{"compound": "CdZn4Te5 (cadmium zinc telluride)", "space_group": "P3m1, trigonal", "system": "(11-21) facet", "method": "r2SCAN+rVV10", "surface energy [J/m^2]": 0.41}
{"compound": "half-Heusler MgNiSb", "space_group": "F-43m", "method": "r²SCAN", "density [g/cm³]": 6.20, "formation energy with respect to competing phases [meV per atom]": -51, "cohesive energy (E_coh) [eV atom⁻¹]": 3.40, "electronic DOS g(EF) [per eV per atom]": 0.48}
{"compound": "intermetallic La3Ni2In7", "space_group": "Cmmm, orthorhombic", "method": "r²SCAN", "magnetization M [μB per atom]": 0.00}
{"compound": "Sc2In4O9 (scandium indium oxide)", "space_group": "P-3c1, trigonal", "method": "r2SCANh", "cell volume per atom [Å3/atom]": 12.3}
{"compound": "ZnCu2SiS4", "space_group": "Pc, monoclinic", "method": "DD-r2SCANH with spin-orbit coupling", "calculated band gap [eV]": 3.31, "expt.": "ZnCu2SiS4 (orthorhombic, wurtzite-derived, Pmn21): band gap = 3.04 eV"}
{"compound": "Li2PbO3", "space_group": "C2/c", "method": "HSE", "magnetization M [μB per atom]": 0.00}
{"compound": "SrCaMgP2 (strontium calcium magnesium phosphide)", "space_group": "Cmc21, orthorhombic", "method": "Slack's formula on r2SCAN+rVV10's elastic constants", "κ_lat at room temperature from Slack's equation [W/mK]": 8.81}
{"compound": "BaCu2SnSe4 (barium copper tin selenide)", "space_group": "Ama2, orthorhombic", "method": "HSE", "calculated minimum vertical gap between the valence and conduction bands [eV]": 1.54, "expt.": "band gap = 1.72 eV (orthorhombic)"}
{"compound": "SrCaSi (strontium calcium silicide)", "space_group": "P-62m, hexagonal", "method": "r²SCAN", "calculated band gap [eV]": 0.00}
{"compound": "intermetallic Fe3Co4Ga", "space_group": "P-4m2, tetragonal", "method": "r²SCAN", "enthalpy of formation [eV atom⁻¹]": -0.08}
{"compound": "cubic CdSe", "space_group": "F-43m, cubic", "system": "gap: G0W0, wavelength: 589, thickness: 50", "method": "G0W0@r2SCAN", "calculated G₀W₀ quasiparticle gap to which the spectrum is aligned [eV]": 1.73, "expt.": "band gap = 1.7 eV (zincblende, 300 K)"}
{"compound": "MgAg2GeS4", "space_group": "I-4, tetragonal", "method": "HSE", "enthalpy of formation [eV atom⁻¹]": -0.65}
{"compound": "CaRuO4", "space_group": "P-1", "method": "r²SCAN", "cell volume per atom [Å3/atom]": 13.9}
{"compound": "ZnLiPS4", "space_group": "I-4, tetragonal", "method": "r²SCAN", "magnetization M [μB per atom]": 0.00}
{"compound": "Mg2ZnO3 (magnesium zinc oxide)", "space_group": "P-3m1, trigonal", "method": "r²SCAN", "density [g/cm³]": 4.75, "formation energy with respect to competing phases [meV per atom]": 34, "cohesive energy (E_coh) [eV atom⁻¹]": 4.73}
{"compound": "B3 BeTe", "method": "HSE", "magnetization M [μB per atom]": 0.00}
{"compound": "Hf3Si (hafnium silicide)", "space_group": "P42/n, tetragonal", "method": "r²SCAN", "width of the hyperbolic energy window [eV]": 0.00, "chroma √(a*² + b*²)": 5, "CIELAB lightness": 77, "a*": 0.00, "CIE b*": 5, "lowest of the three principal plasma energies [eV]": 1.30}
{"compound": "V2SiO5", "space_group": "I41/amd, tetragonal", "method": "HSE", "calculated minimum vertical gap between the valence and conduction bands [eV]": 3.08}
{"compound": "SrSmCoO4 (strontium samarium cobalt oxide)", "space_group": "I4mm, tetragonal", "method": "r2SCANh", "remark": "4f moments left out", "magnetization M [μB per atom]": 0.00}
{"compound": "InTe (indium telluride)", "space_group": "I4/mcm, tetragonal", "method": "GGA-PBEsol", "cell volume per atom [Å3/atom]": 30.4, "expt.": "InTe (Fm-3m): volume = 29.22 Å³/atom (diffraction)"}
{"compound": "Al2SbP", "space_group": "I-42d, tetragonal", "method": "r²SCAN", "remark": "without LO-TO splitting", "highest-frequency Γ mode without LO–TO splitting [cm-1]": 417}
{"compound": "Tl2Li2GeTe4", "space_group": "Fmm2, orthorhombic", "method": "a model fitted to full electron-phonon transport (PBEsol, on bands fitted to HSE06's, with spin-orbit coupling)", "n-type PF_max (averaged over directions, model fitted to full electron-phonon matrix elements) [μW/(cm K²)]": 3.3}
{"compound": "spinel Sc2CdS4", "method": "QSGW", "lowest direct quasiparticle bandgap at the QSGW level [eV]": 2.87, "expt.": "optical gap = 2.3 eV (spinel, optical absorption)"}
{"compound": "sulvanite Cu3NbS4", "space_group": "P-43m", "method": "r²SCAN", "cell volume per atom [Å3/atom]": 20.7, "expt.": "volume = 20.80 Å³/atom (294 K, diffraction)"}